First-principles data

## zinc-blende ZnS (space group F-43m, No. 216), uniaxially strained by +0.75% along [111]
PBE+D3 results
cell volume per atom: 19.9 Å³ per atom
measured: unstrained ZnS (F-43m): volume = 19.84 Å³/atom (diffraction)

## Co6TiW (space group P-6m2, No. 187)
SevenNet-l3i5 (machine-learned potential) results
cell volume per atom: 11.6 Å³ per atom

## HfPtSi (space group Pnma)
LDA results
cell volume per atom: 15.5 Å³ per atom
measured: volume = 15.91 Å³/atom (diffraction)

## AgNi2Sn (space group Fm-3m, No. 225)
LDA results
cell volume per atom: 13.6 Å³ per atom

## ferroelectric LiNbO3 (space group R3c), at 16 GPa
PET-OMAD-S (machine-learned potential) results
cell volume per atom: 9.4 Å³ per atom
measured: LiNbO3 (R3c) at ambient pressure: volume = 10.62 Å³/atom (293 K, diffraction)

## magnesium carbodiimide (space group R-3m, No. 166)
GGA-PBEsol results
cell volume per atom: 10.8 Å³ per atom

## CdHg3S4 (space group P-43m, No. 215)
GGA-PBEsol results
cell volume per atom: 25.3 Å³ per atom

## Al4AsPSb2 (space group I-42m, No. 121)
MS2 results
cell volume per atom: 25.3 Å³ per atom

## titanium(II) oxide (space group P-6m2, No. 187)
PW91 results
cell volume per atom: 9.8 Å³ per atom
measured: TiO (Fm-3m): volume = 9.11 Å³/atom (diffraction)

## rhombohedral perovskite KNbO3
revPBE results
cell volume per atom: 13.8 Å³ per atom
measured: KNbO3 (P4mm): volume = 12.98 Å³/atom (diffraction)

## RuSiV (space group F-43m, No. 216)
r²SCAN results
cell volume per atom: 15.3 Å³ per atom

## delta-titanium(II) hydride (space group Fm-3m, No. 225)
r²SCAN results
cell volume per atom: 7.1 Å³ per atom
measured: volume = 7.42 Å³/atom (diffraction)

## tricesium bismuthide (space group Fm-3m, No. 225)
GGA-PBE results
cell volume per atom: 54.1 Å³ per atom

## tetragonal PbTiO3 (space group P4mm)
MACE-MPA-0 (machine-learned potential) results
remark: doubtful: it relaxed to a cell whose proportions differ from the given one's by over 8%
cell volume per atom: 14.4 Å³ per atom
measured: volume = 12.66 Å³/atom (90 K, diffraction)

## nickel monoboride (space group Cmcm, No. 63), under biaxial strain of +3% in the (001) plane
GGA-PBEsol results
cell volume per atom: 8.1 Å³ per atom
measured: unstrained NiB (Cmcm): volume = 8.02 Å³/atom (diffraction)

## nickeline (nickel monoarsenide) (space group P6_3/mmc, No. 194), at a pressure of 5 GPa
GGA-PBEsol results
cell volume per atom: 13.4 Å³ per atom
measured: NiAs (P63/mmc) at ambient pressure: volume = 14.07 Å³/atom (diffraction)